- Al8PAs5Sb2 (R3m), +1% biaxial strain in the (11-20) plane, other dimensions held: HSE06 mean nearest-neighbour distance 2.483 Å, minimum distance from As to its nearest neighbors 2.475 Å, d_max from As to its first coordination shell 2.506 Å
- C₆H₃F₃ (C2/c, #15), P = 3 GPa: HSE06+D3 cell parameter a 7.626 Å, b-axis length 10.55 Å, c-axis lattice parameter 6.466 Å, calculated density 1.959 g/cc, mean nearest-neighbour distance 1.208 Å, minimum distance from H to its nearest neighbors 1.075 Å [observed: C6H3F3 (C2/c): a = 7.424, b = 11.59, c = 7.047 Å (single crystal, 233 K, single-crystal X-ray diffraction, on the paper's own axes)]